DFT results

CsLaSe2 (space group No. 166), (10-11) surface | r²SCAN+rVV10 | surface energy γ: 0.55 J m-2
β-PbO (space group No. 57) | optB86b-vdW | ΔH_f: -1.19 eV per atom [experimental value: formation enthalpy = -217.3 kJ/mol (massicot, 298 K)]
TlZnGaS4 (space group No. 82), (001) surface | HSE06, with the vacuum from r²SCAN+rVV10 | IP_HSE06: 5.60 eV | EA (HSE06): 3.49 eV
B2 HfOs | PBE | atomic volume: 17.3 Å^3/atom [experimental value: volume = 16.99 Å³/atom (diffraction)]